{"formula": "ZnS", "sg": "P3m1, no. 156", "case": "Zn-site Ir (IrZn) (site 5 of 8), 1 out of 24", "xc": "HSE06", "unit-cell parameter a [Å]": 3.837, "c [Å]": 25.11, "⟨dNN⟩ (dopant site, 4-fold coordination) [Å]": 2.373, "volumetric strain based on volume per atom [%]": 0.191}
{"formula": "GaInSc₄N₂", "sg": "P6̄m2, no. 187", "xc": "r2SCAN", "unit-cell parameter a [Å]": 3.248, "c [Å]": 14.40}
{"formula": "TiCs₂F₄Cl₂", "sg": "C2/m, no. 12", "xc": "PBEsol", "unit-cell parameter a [Å]": 11.25, "cell length b [Å]": 6.851, "c [Å]": 7.155}
{"formula": "MgPb₂GeS₄", "sg": "Pmm2, no. 25", "xc": "HSE06", "unit-cell parameter a [Å]": 3.911, "cell length b [Å]": 5.729, "c [Å]": 8.125, "mass density [g cm⁻³]": 5.834, "mean nearest-neighbour distance [Å]": 2.694, "average bond length from S to its 6 closest atoms [Å]": 2.841}
{"formula": "lukechangite-(Ce) (Ce₂Na₃C₄O₁₂F)", "measured": "a = 5.061, c = 22.82 Å (diffraction)", "xc": "PBEsol", "unit-cell parameter a [Å]": 5.059, "c [Å]": 22.55, "mass density [g cm⁻³]": 4.043, "mean nearest-neighbour distance [Å]": 1.598, "average bond length from Na to its 6 closest atoms [Å]": 2.529}
{"formula": "Mn₃CrHf₂", "sg": "R3̄m, no. 166", "case": "Mn-site Re (ReMn), 1 out of 12", "xc": "r2SCAN", "remark": "doubtful", "unit-cell parameter a [Å]": 5.192, "c [Å]": 12.02, "⟨dNN⟩ (dopant site, 6-fold coordination) [Å]": 2.583, "volumetric strain based on volume per atom [%]": 0.396}
{"formula": "rhombohedral CrCl3", "sg": "R-3", "measured": "a = 6 Å (FeCl3 type); CrCl3 (hexagonal): density 2.87 g/cm³ (298 K)", "xc": "r2SCAN+rVV10", "unit-cell parameter a [Å]": 5.950, "c [Å]": 17.15, "mass density [g cm⁻³]": 3.000, "mean nearest-neighbour distance [Å]": 2.343, "average spacing between neighboring layers [Å]": 5.717}
{"formula": "L12 Cu₃Pd", "sg": "Pm3̄m, no. 221", "case": "Cu-site Ge (GeCu), 1 out of 24", "xc": "r2SCAN", "unit-cell parameter a [Å]": 3.681, "⟨dNN⟩ (dopant site, 12-fold coordination) [Å]": 2.622, "volumetric strain based on volume per atom [%]": 0.671}